## Tl2CdGeTe4 in I-42m
PET-OMat-S (machine-learned potential) results
E$_f$: -0.29 eV per atom

## beta-GaSe in P63/mmc, started as P63/mmc
LDA results
mean atomic volume: 23.6 Å³/atom
observed: volume 24.24 Å³/atom (diffraction)